DFT-PBEsol run on tetragonal RbLiCaSe₂ (I-4m2, No. 119) finished: calculated bandgap = 2.52 eV
WC run on rhombohedral Ta₂PtGa₃ (R-3m, No. 166), in the unit cell of Ta₂PtCu₃ finished: calculated bandgap = 0.00 eV
DFT-PBEsol run on rhombohedral ordered In₀.₁₂₅Ga₀.₆₂₅Al₀.₂₅P (R3m, No. 160), in the unit cell of InGa₅Al₂As₈ finished: calculated bandgap = 0.60 eV
DFT-HSE06 run on cubic MnGa (P2₁3, No. 198), at 15 GPa finished: calculated bandgap = 0.00 eV
RS-DDH run on Cs2TaOBr4Cl (I4mm) finished: calculated bandgap = 4.55 eV
DFT-HSE06 run on AgCuGa2O4 (P-6m2), at 3 GPa finished: calculated bandgap = 1.78 eV
DFT-HSE06 run on MgTiAuPt (F-43m) finished: calculated bandgap = 0.00 eV
AM05 run on orthorhombic Cs₃AuI₂ (Immm, No. 71) finished: calculated bandgap = 3.41 eV
vdW-DF-cx run on monoclinic PtCu₅ (P2/m, No. 10) finished: calculated bandgap = 0.00 eV
HSE06@PBE run on defect chalcopyrite ZnGa2Se4 (I-4) finished: calculated bandgap = 2.41 eV [expt.: band gap 2.2 eV (defect chalcopyrite, 298 K, approximate)]
DFT-HSE06 run on tetragonal ordered Mg₀.₅Cd₀.₅SnP₂ (I-4, No. 82) finished: calculated bandgap = 1.67 eV
DFT-HSE06 run on rhombohedral ordered CdS₀.₄Se₀.₆ (R-3m, No. 166) finished: calculated bandgap = 0.50 eV
GW (G0W0 from HSE06) run on 3R-MoSe2 (R3m) finished: calculated bandgap = 1.37 eV [expt.: MoSe2 (R3m): optical gap 1.54 eV (nanostructure, 1 layer, photoluminescence)]
PBEsol+DMFT run on cubic ZnNi₂Sb (Fm-3m, No. 225), in the unit cell of MgNi₂Sb finished: calculated bandgap = 0.00 eV
HSE06+D3(BJ) run on triclinic copper selenite (P-1, No. 2), at 8 GPa (remark: not the ground state) finished: calculated bandgap = 2.93 eV [expt.: CuSeO3 (phase not stated) at ambient pressure: band gap 3.9 eV]
DFT-HSE06 run on monoclinic ordered Mg₀.₄Cd₀.₄Hg₀.₂Se₀.₂Te₀.₈ (Cm, No. 8), biaxial ε∥ = -1%, (010) plane finished: calculated bandgap = 1.61 eV